DFT results

At the GGA-PBEsol level, wurtzite BP (pressure: 4 GPa) shows a cell length a of 3.155 Å, a lattice constant c of 5.236 Å, a crystallographic density Dx of 3.073 g/cc, a nearest-neighbor distance averaged over all atoms of 1.938 Å, a minimum first-shell distance around P of 1.938 Å and a maximum distance from P to its first-shell neighbors of 1.958 Å. In the lab, BP (sphalerite, F-43m) at ambient pressure shows a density of 2.89 g/cm³ (300 K, pycnometry).

According to PET-MAD-S 1.6 (machine-learned potential), hcp Li (P63/mmc) has a cell volume per atom of 21.1 Å³ per atom. In the lab, it shows a volume of 21.34 Å³/atom (78 K, diffraction).

According to PET-MAD-S 1.6 (machine-learned potential), AuAg2Cd (P-3m1) has an arithmetic mean of the Voigt and Reuss shear moduli of 23.18 GPa, a modulus of elasticity (Hill average) of 64.05 GPa, an elastic modulus C11 of 119.5 GPa, an elastic modulus C12 of 80.31 GPa, an elastic modulus C13 of 68.73 GPa and an elastic modulus C33 of 138.8 GPa.

According to r2SCAN meta-GGA, HfNbB2 (R-3m) has a product of resistivity and electron mean free path, averaged over directions of 9.644 10⁻¹⁶ Ω m², an in-plane ρλ product of 9.597 10⁻¹⁶ Ω m², a ρλ along the c-axis of 9.739 10⁻¹⁶ Ω m², a polycrystalline Poisson's ratio ν (Hill average) of 0.249, an aggregate compressional wave velocity VP of 6.316 km s⁻¹ and a transverse acoustic velocity vT in polycrystalline form of 3.651 km s⁻¹.

At the LAK level, MgS2 (Pa-3) shows a harmonic mean of the directional hole effective masses of 1.050 m_e.

According to HSEsol, half-Heusler ScAuSn (F-43m) has a calculated lowest direct bandgap of 1.804 eV.

At the optB86b-vdW level, Al2BP3 (I-4m2) (-1% uniaxial strain parallel to [100]) shows a conduction-band effective mass of 0.34 m_e.

At the GGA-PBEsol level, GaAlN2 (R3m) shows a cell volume per atom of 10.9 Å³ per atom.

According to GGA-PBEsol, ZrTiN2 (R3m) has a crystallographic density Dx of 5.206 g/cc, a nearest-neighbor distance averaged over all atoms of 2.009 Å, a cell length a of 3.354 Å, a lattice constant c of 16.42 Å and an avg. NN distance at the Zr site (4 neighbors) of 2.118 Å.

At the GGA-PBE level, antifluorite Li2S (Fm-3m) shows a bulk modulus B of 41 GPa. As measured, it has a bulk modulus of 52 GPa.

According to AM05, hcp Mg (P6_3/mmc) has a ρλ along the c-axis of 8.810 10⁻¹⁶ Ω m².

According to PBE+D3(BJ), AuIn2 (Fm-3m) (+0.5% uniaxial strain along [001]) has a DOS within ~0.2 eV of EF of 0.347 states/eV per atom, an average Fermi velocity of 11.45 10⁵ m/s, an elastic strain energy of 0.038 meV atom⁻¹ and a uniaxial normal stress (compression negative) of 0.197 GPa.